Computed values

Crystal; Symmetry; Method; Result; experiment
hexagonal erbium disilicide; -; optB88-vdW; "lattice parameter a 4.102 Å; cell length c 3.876 Å"; a = 3.78 Å (hexagonal)
Cr23C6; Fm-3m; SCAN; lattice parameter a 10.594 Å; a = 10.66 Å (face-centred cubic)
LuCo3; R-3m; LDA; "lattice parameter a 4.745 Å; cell length c 23.269 Å"; a = 4.955, c = 24.101 Å (PuNi3 type, X-ray diffraction)
Na3AlF6; P21/c; r2SCAN-L; "lattice parameter a 5.358 Å; cell parameter along the b axis 5.580 Å; cell length c 9.357 Å; beta 124.59 deg"; a = 5.414 Å (monoclinic alpha phase, 295 K, P21/n setting, diffraction, on the paper's own axes)
SmAlO3 (samarium aluminate); Pnma; r2SCANh; "lattice parameter a 5.279 Å; cell parameter along the b axis 7.450 Å; cell length c 5.273 Å"; a = 5.29, b = 7.474, c = 5.291 Å (diffraction, on the paper's own axes)
O'3-sodium nickel oxide; C2/m; rev-vdW-DF2; "lattice parameter a 5.415 Å; cell parameter along the b axis 2.846 Å; cell length c 5.552 Å; beta 111.14 deg"; a = 5.319, b = 2.845, c = 5.583 Å (Rietveld refinement of powder X-ray and neutron diffraction, on the paper's own axes)
Co3Al2Si3O12; Ia-3d; LDA; lattice parameter a 11.287 Å; a = 11.459 Å (diffraction)
BSb (boron antimonide); F-43m; HSEsol; lattice parameter a 5.196 Å; -
Ba2Cu3O4Cl2; I4/mmm; optB86b-vdW; "lattice parameter a 5.529 Å; cell length c 13.796 Å"; a = 5.519, c = 13.834 Å (single crystal, single-crystal X-ray diffraction)
monoclinic CuF2; P21/c; BEEF-vdW; "lattice parameter a 3.523 Å; cell parameter along the b axis 4.648 Å; cell length c 5.409 Å; beta 119.25 deg"; a = 3.302, b = 4.56, c = 5.352 Å (295 K, powder X-ray diffraction, on the paper's own axes)
orthorhombic copper cadmium germanium sulfide; -; B3LYP; "lattice parameter a 7.856 Å; cell parameter along the b axis 6.715 Å; cell length c 6.427 Å"; a = 7.705 Å (powder X-ray diffraction, on the paper's own axes)
1T-vanadium diselenide; -; PBE0; "lattice parameter a 3.433 Å; cell length c 6.998 Å"; a = 3.358, c = 6.101 Å (1T polytype, 300 K, powder X-ray diffraction)